Simulation summary

Formula; Space group; System; Theory; Remark; Result; experimental value
cubic perovskite thallium manganese trifluoride; -; -; DFT (r2SCAN); -; net magnetic moment 0.00 μB per atom; -
GaIn3P2Sb2; Amm2; -; hybrid DFT (HSE06); -; calculated band gap 0.31 eV; -
tetragonal CaTiO3; I4/mcm; +0.75% uniaxial strain along [110]; rigid-ion Morse (force field); -; "energy relative to the unstrained cell 0.405 meV/atom; uniaxial stress, positive in tension 1.524 GPa"; -
Sc5SbBi4; No. 87; -; MACE-MPA-0 (machine-learned potential); -; volume 26.9 Å³ per atom; -
SrYMg4Pt2; Amm2; +2% uniaxial strain along [100], other dimensions held; DFT (PBEsol); -; "density of states within about 0.2 eV of the Fermi level 0.565 states/eV per atom; energy relative to the unstrained cell 2.472 meV/atom; uniaxial stress, positive in tension 1.701 GPa"; -
RhCo2Ni; Pmm2; +1.5% biaxial strain in the (001) plane; rMS-RPBEl; -; "density of states within about 0.2 eV of the Fermi level 0.771 states/eV per atom; mean Fermi velocity 3.439 10⁵ m/s; spin polarisation near the Fermi level -39.77 %; largest spin moment on one atom 1.975 μB"; -
In3AlNSb3; No. 156; cell parameters taken from In3AlNAs3; DFT (r2SCAN); -; density of states within about 0.2 eV of the Fermi level 0.114 states/eV per atom; -
ScInO3; No. 148; -; DFT (PBEsol); -; "hole mass (harmonic mean over directions) 2.379 m_e; shear modulus (Hill average) 62.20 GPa; Young's modulus (Hill average) 162.4 GPa; elastic constant C11 272.3 GPa; elastic constant C12 123.6 GPa"; -
Pb2SiTeSe3; No. 11; -; MS1; -; calculated band gap 1.18 eV; -
LiIn3As2S2; No. 115; -; TPSSh; -; calculated smallest direct gap 1.127 eV; -
TaNb4CrC3; No. 8; -; DFT (r2SCAN); -; volume 13.4 Å³ per atom; -
VMoP2; P-6m2; -; MS2; -; calculated band gap 0.00 eV; -
Ga3Al2PSb4; No. 160; -2.4% uniaxial strain parallel to [11-20]; MACE-MPA-0 (machine-learned potential); -; volume 27.8 Å³ per atom; -
KrF3; No. 14; -; r2SCAN+D3(BJ); -; lowest optical phonon at the zone centre (negative if imaginary) 33.06 cm⁻¹; -
Mn2Ga2Si; No. 164; (0001) in-plane biaxial strain of -3%; DFT (LDA); -; volume 12.7 Å³ per atom; -
hcp Ni; P63/mmc; -; DFT (PBEsol); -; "elastic constant C13 143.5 GPa; elastic constant C33 391.1 GPa; elastic constant C44 65.07 GPa; largest spin moment on one atom 0.599 μB; Poisson's ratio (Hill average) 0.327; longitudinal speed of sound in a polycrystal 6.067 km/s"; "Ni (Fm-3m): ordered moment = 0.6 μB (for Ni, reduced to saturation at 0 K), longitudinal speed of sound = 5850 m/s; Ni (fcc, Fm-3m): Poisson's ratio = 0.312"
SnPtS4; No. 115; -; DFT (r2SCAN); -; mean electron effective mass 0.59 electron masses; -
Sc2In2BN5; No. 160; -; PET-OMAD-S (machine-learned potential); -; formation energy -0.42 eV per atom; -
Hf3TiS2Se6; C2/m; -; DFT (LDA); doubtful: the gap is so narrow that the bands may be crossed or inverted; calculated band gap 0.07 eV; -
AsOF; No. 4; ε_biax = +1% in the (010) plane, all other strains zero; PBEsol+D3(BJ); -; mean electron effective mass 1.13 electron masses; -
Ba3Sr5Ti8O24; P4/mmm; +3% biaxial strain in the (110) plane, other dimensions held; DFT (PBEsol); -; "energy relative to the unstrained cell 24.01 meV/atom; mean in-plane stress, positive in tension 10.13 GPa"; -
Mn4CoIr7Al4; No. 215; -; DFT (PBEsol); -; volume 13.2 Å³ per atom; -
RbInS2; No. 166; -; TASK; -; mean electron effective mass 0.47 electron masses; -
HfFeSb; No. 186; -; DFT (LDA); -; net magnetic moment 0.29 μB per atom; -